Computed values

Calculations on cubic RbTaF6 in Fm-3m, no. 225 ([111] axis strained uniaxially by +3%) with evGW0@r2SCAN yield a computed Eg^dir of 11.97 eV. Experiment gives unstrained AgAlSe2 (I-42d) a band gap of 2.55 eV. Calculations on trigonal AgAlSe2 in P3m1, no. 156 ([1-100] axis strained uniaxially by +1.5%) with PBEsol+D3(BJ) yield a computed Eg^dir of 0.939 eV. Calculations on trigonal Li3LaSb2 in P-3m1, no. 164 with HSE06 yield a computed Eg^dir of 1.109 eV. Calculations on monoclinic In2TeS4 in C2/m, no. 12 (-2.25% (001) biaxial strain, out-of-plane dimension fixed) with PBEsol+D3(BJ) (remark: doubtful: it relaxed to a cell whose proportions differ from the given one's by over 8%) yield a computed Eg^dir of 1.257 eV. Calculations on Al6P5As in P-4m2 with GGA-PBEsol yield a computed Eg^dir of 1.361 eV. Calculations on KLi2PS4 in I-42m with r2SCAN+D4 yield a computed Eg^dir of 2.814 eV. Calculations on GaAlS2Se in Cm (+0.5% biaxial strain in the (100) plane) with QSGW yield a computed Eg^dir of 4.059 eV. With HSE06, we obtain for scheelite-type BaWO4 in I4_1/a, no. 88 (+3% (001) biaxial strain, out-of-plane dimension fixed) a computed Eg^dir of 6.327 eV. Calculations on tetragonal CsRbSr2P2 in P4mm, no. 99 (constrained to the CsRbSr2As2 lattice) with GGA-PBEsol yield a computed Eg^dir of 1.039 eV. Calculations on orthorhombic CsHg2InSe4 in I222, no. 23 with r²SCAN yield a computed Eg^dir of 1.857 eV. With TASK, we obtain for Cd4S3Se in Cm a computed Eg^dir of 2.353 eV. As measured, Al0.5In0.5P (alloy, F-43m) has a smallest direct gap of 2.61 eV (film, 6e+17 carriers per cm³, p-type cladding layer in laser structure, photoreflectance). Calculations on tetragonal InAlP2 in I-42d, no. 122 (+3% (001) biaxial strain, out-of-plane dimension fixed) with HSE06 yield a computed Eg^dir of 2.145 eV, a strain energy of 21.56 meV atom⁻¹ and a mean in-plane stress σ∥ (positive = tensile) of 4.731 GPa. With B1WC, we obtain for InAl5AsSb5 in P3m1 (at 3 GPa) a computed Eg^dir of 1.500 eV. With HISS, we obtain for orthorhombic BaCaBeSb2 in Cmc2_1, no. 36 (+1.6% equibiaxial strain in (100)) a computed Eg^dir of 1.153 eV, a strain energy of 3.457 meV atom⁻¹ and a mean in-plane stress σ∥ (positive = tensile) of 1.132 GPa. Calculations on CdZnGeO4 in Imma (on the lattice of CdZnSnO4) with evGW0@PBEsol yield a computed Eg^dir of 1.411 eV. Calculations on monoclinic SnH4 in C2/c, no. 15 (under an applied pressure of 2 GPa) with DD-RSH-CAM yield a computed Eg^dir of 7.117 eV. Calculations on rhombohedral ZrNBr in R-3m, no. 166 with LDA yield a computed Eg^dir of 1.986 eV. Experimentally, KTaO3 (Pm-3m) has a smallest direct gap of 4.15 eV (295 K, spectroscopic ellipsometry). With DSH, we obtain for cubic perovskite KTaO3 (relaxed from P4mm) a computed Eg^dir of 4.915 eV. With GGA-PBEsol, we obtain for monoclinic K2AuAgS2 in C2/m, no. 12 a computed Eg^dir of 1.547 eV. With GGA-PBEsol, we obtain for rhombohedral NaScS2 in R3m, no. 160 a computed Eg^dir of 2.378 eV. Calculations on trigonal CsAgHfF6 in P312, no. 149 with HSE06 yield a computed Eg^dir of 5.461 eV, a G_Hill of 6.30 GPa, an isotropic Young's modulus in the Voigt–Reuss–Hill (VRH) scheme of 16.95 GPa, a second-order elastic constant C11 of 34.69 GPa, a second-order elastic constant C12 of 23.65 GPa and a second-order elastic constant C13 of 11.60 GPa. With DD-RSH-CAM, we obtain for Sr3OSe2 in P-3m1 (on the lattice of Sr3OS2) a computed Eg^dir of 3.981 eV. With HISS+SOC, we obtain for hexagonal RbCaCO3F in P-6m2, no. 187 a computed Eg^dir of 7.080 eV. Measurements on Cu2ZnSiS4 (wurtz-stannite, Pmn21) find a smallest direct gap of 3.39 eV (single crystal, E perpendicular to c, extrapolated to 0 K, piezoreflectance). Calculations on monoclinic Cu2ZnSiS4 in Pc, no. 7 with ωB97X yield a computed Eg^dir of 7.878 eV.